Computed values

r²SCAN predicts that a (100) slab of yttrium tantalate (YTaO₄) (space group Pmn2₁) (d_slab = 7.1 Å) has a calculated smallest direct gap of 3.729 eV. When bulk YTaO4 (C2/c) is measured, the optical gap is 5.0 eV (single crystal, absorption edge from Tauc plots of polarized transmittance).

TM predicts that ordered Hf₀.₅Ti₀.₅NiSi(100) surface (space group Pmn2₁) (d_slab = 7.4 Å) has a work function of 4.45 eV.

MS1 gives ordered PbSe₀.₄Te₀.₆(11-20) surface (space group R-3m) (d_slab = 8.9 Å) a calculated smallest direct gap of 1.144 eV.

MACE-MPA-0 (machine-learned potential) gives MgGa₂SiAs₄(100) surface (space group I-42m) (d_slab = 5.8 Å) a surface energy of 0.77 J/m2.

TM gives Sr₂CuFeO₃S (space group P4/nmm) a density of states within about 0.4 eV of the Fermi level of 0.276 states/eV per atom, a spin polarisation near the Fermi level of -62.30 % and a largest spin moment on one atom of 3.571 μB. In the lab, it shows an ordered moment of 3.42 μB (for Fe, 1.5 K, neutron powder diffraction).

r²SCAN predicts that Cᵢ⁰ in Ti₄ZnN₂ (space group Cmcm) (supercell of 42 atoms) has a density of states within about 0.4 eV of the Fermi level of 0.421 states/eV per atom.

r²SCAN predicts that MgHfPtZn(110) surface (space group F-43m) (d_slab = 9.1 Å) has a mean distance to the nearest neighbour of 2.705 Å, a distance between the film's outermost nuclei of 7.141 Å and a shortest distance between two atoms of 2.611 Å.

OFR2 predicts that ordered CsAl₀.₅Ga₀.₅C₂O₆ (space group P-1) (remark: doubtful: it includes the strain energy of another functional's geometry) has a formation energy of -1.78 eV/atom.

optB88-vdW predicts that V_Cu⁰ in IrCuB (space group Fdd2) (supercell of 24 atoms) has a density of states within about 0.4 eV of the Fermi level of 0.240 states/eV per atom.

r²SCAN predicts that Sb substituting for Pb (site 1 of 3) in Pb6S2Se3Te (space group P-3m1) (1 in 24) (remark: doubtful: the cells may differ in a second way, such as a distortion that only some of them made, so their differences needn't come from the stated change) has a calculated widest gap near the Fermi level of 0.745 eV.

rVV10 predicts that ZrReSe₄ (space group C2/m) has a bulk modulus of 41 GPa.

HSE gives Ti₄CrAlN₂(11-20) surface (space group P-6m2) (d_slab = 5.9 Å) (remark: doubtful) a largest spin moment on one atom of 3.875 μB.